Calculated properties

formula, method, result, experimental value
wurtzite magnesium selenide, GW (G0W0@PBE), calculated band gap E_g 4.14 eV, "MgSe (zinc blende, F-43m): band gap = 4.05 eV (300 K)"
simple hexagonal tin, PET-MAD-S 1.6 (machine-learned potential), atomic volume 27.5 A^3/atom, "Sn (I41/amd): volume = 27.06 Å³/atom (298 K, diffraction)"